VBO4 (P3121)
functional: r2SCAN+U
cell volume per atom: 11.8 Å³/atom

KGaO2 (Ima2)
functional: r2SCAN+rVV10
cell volume per atom: 15.2 Å³/atom
measured: KGaO2 (Pbca): volume 15.07 Å³/atom (diffraction)

Mn2FeO3 (C2/m, no. 12)
functional: r2SCAN+U
cell volume per atom: 10.7 Å³/atom

LiBi2 (Pnnm, no. 58)
functional: DFT (r2SCAN)
cell volume per atom: 28.4 Å³/atom

Zr3N2 (Pnma, no. 62)
functional: DFT (r2SCAN)
cell volume per atom: 14.6 Å³/atom

Heusler ScPd2Sn
functional: DFT (r2SCAN)
cell volume per atom: 17.5 Å³/atom
measured: volume 17.19 Å³/atom (diffraction)

ZnTaWN3 (R3m)
functional: r2SCAN+rVV10
cell volume per atom: 10.5 Å³/atom

Zn5Ga12O2N14 (Pm)
functional: DFT (r2SCAN)
cell volume per atom: 12.2 Å³/atom

ZnInNS (P3m1, no. 156)
functional: r2SCAN+rVV10
cell volume per atom: 17.3 Å³/atom

Sn(PF6)2 (Fd-3m)
functional: HSE06+D3
cell volume per atom: 16.9 Å³/atom

CuAg2In7 (I4/mmm, no. 139), no spin
functional: DFT (r2SCAN)
cell volume per atom: 22.9 Å³/atom

K3VO3 (C2/m, no. 12)
functional: r2SCAN+U
cell volume per atom: 18.0 Å³/atom

Tl2Ba2Bi2Mg11F34 (P-1, no. 2)
functional: DFT (r2SCAN)
cell volume per atom: 13.2 Å³/atom

BiInS3 (Pnma)
functional: r2SCAN+rVV10
cell volume per atom: 23.9 Å³/atom

SrSn4Te5 (I4, no. 79)
functional: r2SCAN+rVV10
cell volume per atom: 33.1 Å³/atom

Be3TeSe2 (P31, no. 144)
functional: r2SCAN+rVV10
cell volume per atom: 18.8 Å³/atom

Mg2Zn5Al2(Br2Cl)2(OH)14F4 (P-1, no. 2)
functional: r2SCAN+rVV10
cell volume per atom: 12.4 Å³/atom

Re2Fe3Si8 (I41/a, no. 88)
functional: DFT (r2SCAN)
cell volume per atom: 12.7 Å³/atom

Ag6Cd3Sb4Se9S3 (R3, no. 146)
functional: DFT (r2SCAN)
cell volume per atom: 27.6 Å³/atom

GeSiH3 (C2/m, no. 12)
functional: r2SCAN+rVV10
cell volume per atom: 14.5 Å³/atom

Pr3YN4 (I-43m, no. 217)
functional: DFT (r2SCAN)
cell volume per atom: 17.0 Å³/atom

La3SbO3 (Pnma, no. 62)
functional: DFT (r2SCAN)
cell volume per atom: 22.3 Å³/atom
measured: La3SbO3 (C2/m): volume 22.02 Å³/atom (293 K, diffraction)

NaMgN (Pnma, no. 62)
functional: DFT (r2SCAN)
cell volume per atom: 12.8 Å³/atom

TbGa3 (P63/mmc, no. 194)
functional: DFT (r2SCAN)
cell volume per atom: 19.2 Å³/atom
measured: TbGa3 (Pm-3m): volume 19.67 Å³/atom (diffraction)